Computed values

## TiTaAl$_{4}$ (Imma)
MACE-MPA-0 (machine-learned potential) results
lowest zone-center optical phonon frequency (negative if imaginary): 83.79 cm-1

## KLaRu$_{2}$Se$_{6}$ (P4/mmm)
r²SCAN results
total magnetic moment per atom: 0.37 Bohr magnetons per atom

## Ba2TiO4 (I4/mmm)
GGA-PBEsol results
volume: 15.2 Å3/atom
experiment: Ba2TiO4 (P21/c): volume = 17.61 Å³/atom (diffraction)

## Ca$_{2}$AsH (P$\bar{6}$m2), external pressure of 6 GPa
r²SCAN results
volume: 25.1 Å3/atom